1. L21 GaTaCo2: r2SCAN meta-GGA G 107 GPa, modulus of elasticity 276 GPa
2. Sc5O2N3 [Immm]: r2SCAN meta-GGA D_calc 4.42 g cm⁻³, formation energy with respect to competing phases 13 meV atom⁻¹, cohesion energy 6.68 eV per atom, DOS at the Fermi level 0.21 per eV per atom
3. ScHfPd2 [Fm-3m]: r2SCAN meta-GGA cell volume per atom 18.0 A^3/atom
4. Cr4Al2O9(01-12) surface [P321]: r2SCAN meta-GGA surface energy per unit area 1.69 J/m2
5. Hg2MgCs2Te4(0 1 0) surface [Ibam]: r2SCAN meta-GGA surface energy per unit area 0.12 J/m2
6. PdCd [P4/mmm], (101) surface, sites: 1: RPA, on RPBE's structures H adsorption energy (RPA) -0.22 eV
7. chalcopyrite copper aluminum telluride: DFT (PBEsol) G 26 GPa, modulus of elasticity 67 GPa
8. Zr9Bi2N6 [P-31m]: r2SCAN meta-GGA computed energy gap 0.00 eV
9. cubic CaGeO3 perovskite [Pm-3m]: r2SCAN+rVV10 net magnetization 0.00 μ_B/atom
10. Ni37B36(1 1 0) surface [C2], ISPIN = 1: r2SCAN meta-GGA surface energy per unit area 1.51 J/m2
11. BaB38N38 [P-1]: r2SCAN+rVV10 D_calc 2.01 g cm⁻³, formation energy with respect to competing phases 48 meV atom⁻¹, cohesion energy 6.85 eV per atom
12. GaCo3Sc2 [P6_3/mmc], H_{i}: r2SCAN meta-GGA binding energy for single-H insertion 0.16 eV, volume occupied by a single inserted H atom 3.3 Å^3, ΔM_tot of the cell on adding one H atom 0.46 μB, total moment difference M_tot(host) − M_tot(host + one H atom) -0.46 μB
13. Cu7Se4 [P-3m1]: r2SCAN meta-GGA G 10 GPa, modulus of elasticity 27 GPa
14. HfGdO2N(1 0 1) surface [Pnma]: r2SCAN meta-GGA (remark: may be polar) surface energy per unit area 1.65 J/m2
15. ordered InSb0.25As0.75 [Pmn2_1]: HSE06 hybrid DFT computed energy gap 0.31 eV
16. Zn2Ca3As2Se2 [R-3m]: r2SCAN+rVV10 G 39 GPa, modulus of elasticity 97 GPa
17. AlFeO3 [C2/m]: a learned potential, on slabs that it relaxed and DFT didn't ⟨γ⟩_Wulff (MLIP-relaxed slabs, not DFT-relaxed) 1.09 J/m2, surface area share of the dominant form in the equilibrium morphology (slabs relaxed by ML potential, not DFT) 44 %, equilibrium crystal shape (ECS) flatness (slabs relaxed by ML potential, not DFT) 1.55, elongation of the Wulff construction from slabs optimized with a machine learning interatomic potential but not with DFT 1.26, Wulff shape sphericity (MLIP-relaxed slabs, no DFT relaxation) 0.82
18. thoreaulite (Ta2SnO6): HSE06 hybrid DFT computed energy gap 3.12 eV
19. BiNa3O4 [P2/c]: HSE06 hybrid DFT computed energy gap 2.59 eV; vs experimental value: band gap = 2.61 eV (monoclinic, powder)
20. AgCaCl3 [R3c]: r2SCAN+rVV10 D_calc 3.35 g cm⁻³, formation energy with respect to competing phases 25 meV atom⁻¹, cohesion energy 3.79 eV per atom
21. sodium lanthanum titanate [C2/m]: r2SCAN meta-GGA ε_∞ (r2SCAN) 5.67
22. ordered Ga0.5Al0.5 [Cmcm]: r2SCAN meta-GGA formation enthalpy 0.06 eV per atom
23. Zn4O(SeO4)3 [F-43c], (331) surface: r2SCAN meta-GGA surface energy per unit area 0.41 J/m2
24. Ta2TcB2 [Pmmn]: r2SCAN meta-GGA net magnetization 0.00 μ_B/atom
25. SnScBa [P4/nmm]: r2SCAN+rVV10 maximum local magnetic moment 0.46 μB, magnetisation μ_0M 0.00 T, magnitude of the spin polarization at the Fermi level 0.00 %, energetic preference for ferromagnetism over the lowest-lying alternative ordering -6 meV per magnetic atom
26. Ag3Sr2Se4 [P-3m1]: r2SCAN meta-GGA net magnetization 0.00 μ_B/atom
27. CdIn2Se2S2 [F-43m], (100) surface: r2SCAN meta-GGA (remark: may be polar) surface energy per unit area 0.50 J/m2
28. Ir5Co4 [Immm]: r2SCAN meta-GGA bulk modulus B_0 282 GPa
29. Ta5Se2 [P4/mnc]: r2SCAN+rVV10 formation enthalpy -0.45 eV per atom
30. Mo2PbO8 [I-4]: r2SCAN+U formation enthalpy -1.55 eV per atom
31. RaAg2SiS4 [Ama2]: HSE06 hybrid DFT cell volume per atom 24.1 A^3/atom
32. Ga2Pd5Th [I4/mmm]: r2SCAN meta-GGA D_calc 11.34 g cm⁻³, formation energy with respect to competing phases 28 meV atom⁻¹, cohesion energy 4.79 eV per atom, DOS at the Fermi level 0.23 per eV per atom